Calculations on Bi2Sn2Ni3 [#8] with DFT (PBEsol) yield a minimum first-shell coordination distance d_min of Bi of 2.644 Å and a longest Bi–neighbour distance in the first coordination sphere of 2.808 Å.

Calculations on Cs2SiF6 [#225] with r2SCAN meta-GGA (remark: without LO-TO splitting) yield a highest optical phonon frequency at Γ of 726 cm^-1. Measurements on it find a highest zone-centre phonon of 723 cm⁻¹ (powder, infrared absorption in Nujol mull).

With PBE+U, we obtain for Mn6Li2KO12 [#147] a calculated E_CBM − E_VBM over the mesh k-points only (may exceed the true Eg, taken as 0 if below 0.1 eV) of 0.00 eV.

With PBE+D3(BJ), we obtain for LiSr [#221] a calculated band-gap energy of 0.00 eV.

Calculations on Hf4CN3 [#47] (uniaxial [001] strain of -2.4%) with DFT (PBE) yield a volume of 11.7 Å³/atom.

Calculations on GeSb2S4 [#119] with PET-MAD-S 1.6 (machine-learned potential) yield a formation energy per atom of -0.15 eV per atom.

Calculations on Ca2Zn3Si [R-3m] (on the lattice of Ca2Hg3Si) with DFT (PBE) yield a D(E) averaged from about 0.2 eV below to about 0.2 eV above EF of 0.601 states/eV per atom.

Calculations on SnC3O8 [#12] with r2SCAN meta-GGA yield a calculated band-gap energy of 1.09 eV.

With MS2, we obtain for InAgNa2P2 [#115] a volume of 21.0 Å³/atom.

Calculations on CoBiO3 [#161] (+1% (0001) biaxial strain) with MACE-MPA-0 (machine-learned potential) yield a volume of 12.9 Å³/atom.

Calculations on antiperovskite TlY3C [#221] with DFT (PBEsol) yield a formation energy per atom of -0.56 eV per atom.

With MACE-MPA-0 (machine-learned potential), we obtain for HfSnS4 [Cm] a formation energy per atom of -0.77 eV per atom.

Calculations on Eu3STe2 [#164] with SevenNet-l3i5 (machine-learned potential) yield a bulk modulus B of 30 GPa.

Calculations on PbCsBrCl2 perovskite [#123] (-2% (100) biaxial strain) with r2SCAN meta-GGA yield a unit cell dimension c of 5.840 Å, a calculated density of 4.412 g/cm³, an average nearest-neighbor distance ⟨dNN⟩ of 3.060 Å, a minimum first-shell coordination distance d_min of Cl of 2.776 Å, a longest Cl–neighbour distance in the first coordination sphere of 2.850 Å and an out-of-plane strain normal to (100) of 0.619 %.

Calculations on AlLaO3 [#140] (at 9 GPa) with DFT-LDA yield a calculated density of 7.011 g/cm³, an average nearest-neighbor distance ⟨dNN⟩ of 1.985 Å and a shortest Al–X distance (X any atom) of 1.854 Å. When AlLaO3 (pseudocubic perovskite, R-3c) at ambient pressure is measured, the density is 6.51 g/cm³ (single crystal, 298 K).

With HSE06 hybrid DFT, we obtain for a sheet of WMoS4 (+1% biaxial strain in its plane) an electron affinity (EA) of 4.29 eV.

With DFT (PBEsol), we obtain for WVN2 [#187] a volume of 9.3 Å³/atom.

With r2SCAN meta-GGA, we obtain for ZnCdMg2O4 [#156] (at 1.5 GPa) a calculated minimum direct band gap of 1.504 eV.

With DFT (PBE), we obtain for ordered Ga0.5Al0.5Sb [#31] a calculated minimum direct band gap of 0.452 eV.

Calculations on Cd4HgS5 [R3m] with DFT (PBEsol) yield a volume of 25.0 Å³/atom.

With r2SCAN meta-GGA, we obtain for AlIn3Cu4O8 [#10] (uniaxial [001] strain of -1%) a longest Cu–neighbour distance in the first coordination sphere of 1.841 Å and an average Poisson strain of 0.400 %.

With MACE-MPA-0 (machine-learned potential), we obtain for ScGeSbTe4 [Cmme] (+0.8% biaxial strain in the (001) plane) a volume of 30.9 Å³/atom.

With PBE+D3(BJ), we obtain for Pt3TiSSe7 [#6] (at 2 GPa) a volume of 19.3 Å³/atom.

Calculations on ordered In0.5Al0.5P [#160] (-1% (0001) biaxial strain) with vdW-DF-cx yield a calculated minimum direct band gap of 1.276 eV. In experiments on In0.5Al0.5P (alloy, F-43m), the smallest direct gap is 2.61 eV (film, 6e+17 carriers per cm³, p-type cladding layer in laser structure, photoreflectance).

With DFT (PBE), we obtain for PdCo6 [#12] (-3% (100) biaxial strain) a calculated band-gap energy of 0.00 eV.

Calculations on In3AlN4 [Cmmm] with PET-MAD-S 1.6 (machine-learned potential) yield a lowest Γ-point phonon frequency excluding acoustic modes (imaginary reported as negative) of 65.53 cm^-1.

With r²SCAN+SOC, we obtain for rock-salt InAs [#225] an elastic tensor component C44 of 22.87 GPa.

With DFT-LDA, we obtain for a 2D slab of ZrPI (isotropic in-plane strain of +1%) a lowest Γ-point phonon frequency excluding acoustic modes (imaginary reported as negative) of 92.03 cm^-1.

Calculations on zinc-blende BP [#216] (uniaxial [110] strain of -3%) with PBE+D3 (remark: doubtful) yield an E_strained − E_unstrained of 13.26 meV per atom and a tension-positive uniaxial stress of -12.54 GPa.

Calculations on ordered Mg0.6Zn0.4O [#139] (at 20 GPa) with revTPSS yield a volume of 8.7 Å³/atom.

With HSE06@PBE, we obtain for Ge3Hf3N8 [#174] a calculated minimum direct band gap of 2.732 eV.

With DFT (PBEsol), we obtain for fcc Au a volume of 17.0 Å³/atom. Experiment gives it a volume of 16.88 Å³/atom (293 K, diffraction).